Computed values

When nickel iron oxide (NiFe2O4) (space group P4_122) (temperature: 300) is calculated with Boltzmann equation in r²SCAN+U (remark: without scattering by spins), the κl,avg at T = 300 K from r²SCAN+U is 27.0 W/mK, the smallest principal value of the lattice thermal conductivity tensor at 300 K from the Boltzmann transport equation with r²SCAN+U is 26.29 W/mK and the ratio of maximum to minimum directional lattice thermal conductivity at 300 K from the Boltzmann transport equation with r2SCAN+U is 1.08. Experiment gives NiFe2O4 (Fd-3m) a thermal conductivity of 12.3 W/(m K) (polycrystal, 93.3% dense, 300 K, laser flash diffusivity).